## Br1 Cl3 Pb1 (P21/m)
DD-RSH-CAM with spin-orbit coupling results
calculated DD-RSH-CAM direct–fundamental gap difference E_g,dir − E_g: 0.35 eV

## Co3 Sb4 Ta3 (I-43d)
r2SCAN results
ΔE_f: -0.02 eV atom⁻¹

## Nb1 O3 Sr1 (I4/mcm)
r2SCAN results
atomic volume: 13.1 Å^3/atom
experiment: Nb1 O3 Sr1 (Pnma): volume 13.07 Å³/atom (diffraction)

## Ga7 P7 Si2 (Pmm2)
r2SCAN results
CBM effective mass: 0.44 m_0

## Al5 Co1 Sc1 (P4/mmm)
r2SCAN results
ρ(300 K): 10.8 uOhm cm

## Ba1 Bi1 Li1 Te1 (P4/nmm)
r²SCAN+rVV10 results
minimum plasma energy over polarizations: 0.07 eV
solar absorptance of a flat surface: 51 %
quasi-static Q_LSPR (−ε_1/ε_2) at 633 nm: 0.00
reflectivity at 633 nm: 32 %

## Li1 O6 Sb1 Te1 (R3)
r2SCAN results
DOS effective mass of electrons m_de: 0.53 m_0
electron effective mass in the lightest direction: 0.42 m_0
electron effective mass in the heaviest direction: 0.62 m_0
splitting between the lowest and next conduction bands at the conduction band minimum: 5.00 eV
hole density-of-states effective mass: 10.74 m_0
m_h* along the lightest direction: 2.97 m_0

## Br2 K4 O1 (C2/m)
r2SCAN results
atomic volume: 29.4 Å^3/atom
experiment: Br2 K4 O1 (I4/mmm): volume 31.25 Å³/atom (diffraction)

## Al1 O2 Pt1 (R-3m)
r2SCAN results
ΔE_f: -2.20 eV atom⁻¹

## K1 Mg1 Sb1 (P4/nmm)
r2SCAN results
atomic volume: 31.9 Å^3/atom
experiment: volume 31.65 Å³/atom (diffraction)

## Ac1 Se1 Te1 (P21/c)
r2SCAN results
net magnetic moment μ: 0.00 μ_B/atom

## Br6 Na1 Pa1 Xe2 (Fm-3m)
r²SCAN+rVV10 results
ΔE_f: -1.32 eV atom⁻¹

## ordered In0.5Al0.5N (Pna21)
r2SCAN results
high-frequency dielectric constant ε_∞ (r2SCAN): 5.50

## rock-salt BaS (Fm-3m)
r²SCAN+rVV10 results
theoretical density: 4.31 g cm⁻³
energy relative to competing phases: -327 meV per atom
cohesive energy (E_coh): 5.10 eV atom⁻¹
experiment: density 4.36 g/cm³, cohesive energy 226 kcal/mol (298 K)

## In1 La1 O2 (R-3m)
derived from G₀W₀@r²SCAN results
calculated G₀W₀ gap: 2.36 eV

## H1 La1 O1 Se1 (P21/m)
r2SCAN results
theoretical density: 4.93 g cm⁻³
energy relative to competing phases: -25 meV per atom
cohesive energy (E_coh): 5.13 eV atom⁻¹

## BaNi2P2 (I4/mmm)
r²SCAN+rVV10, for the best-conducting or the mean polarisation results
remark: above a zero of ε1 at 1.94 eV that is too damped to count
first plasmon energy E_p (best-conducting or mean polarisation): 13.06 eV

## Li3BiSe2Br2 (P3m1)
r²SCAN+D4 results
theoretical density: 4.46 g cm⁻³
energy relative to competing phases: 11 meV per atom

## As3 Se1 Y4 (Pm-3m)
r2SCAN results
ρ(300 K): 20.2 uOhm cm

## Pb2MgWO6 (R3)
HSE06 results
atomic volume: 12.8 Å^3/atom
experiment: Pb2MgWO6 (Pnma): volume 12.88 Å³/atom (diffraction)

## Cs1 Hg1 Nd1 Se3 (Cmcm)
r2SCAN results
remark: 4f moments left out
net magnetic moment μ: 0.00 μ_B/atom

## Er1 In1 Te2 (R-3m)
PBEsol, at 300 K with vibrations results
PBEsol volume at 300 K including vibrational effects: 32.10 Å^3/atom

## K2 Nb2 O12 Si3 (P-6)
r2SCAN results
atomic volume: 16.0 Å^3/atom

## Ca1 Pb1 S2 (P4/mmm)
HSE06 results
calculated band gap: 1.00 eV

## Hf1 Mg1 S4 Tl2 (I-42m)
r²SCAN+rVV10 results
net magnetic moment μ: 0.00 μ_B/atom

## Ca1 Tc4 Y1 (F-43m)
PBE results
theoretical density: 7.78 g cm⁻³
energy relative to competing phases: 147 meV per atom
cohesive energy (E_coh): 5.56 eV atom⁻¹
electronic density of states at the Fermi level N(E_F): 0.98 per eV per atom

## Bi1 Sn1 Te1 (P-3m1)
r2SCAN results
theoretical density: 7.65 g cm⁻³
energy relative to competing phases: 88 meV per atom
cohesive energy (E_coh): 2.69 eV atom⁻¹
electronic density of states at the Fermi level N(E_F): 0.04 per eV per atom

## F1 H15 Mg8 (Cm)
HSE06 results
calculated band gap: 5.61 eV

## BiBTeO5 (P1)
r²SCAN+rVV10 results
theoretical density: 6.29 g cm⁻³
energy relative to competing phases: 97 meV per atom
cohesive energy (E_coh): 4.82 eV atom⁻¹

## ordered Sn0.5Ge0.5I2 (P21), temperature: 300, doping: 20
r²SCAN's bands with HSE06+D3's correction to the gap (without spin-orbit coupling) results
calculated bandgap used in the calculation (negative if the bands overlap): 1.59 eV

## I1 Mn1 Sb1 Te2 (P3m1)
r²SCAN+rVV10 results
hole effective mass in the heaviest direction: 8.85 m_0
splitting between the top two valence bands at the VBM: 0.36 eV
minimum interband spacing to the next-higher band over near-edge electron states: 0.19 eV
smallest separation ΔE_min to the next band for near-edge hole states: 0.17 eV

## Al2 Mg1 Sr1 (Cmcm)
r2SCAN results
atomic volume: 26.6 Å^3/atom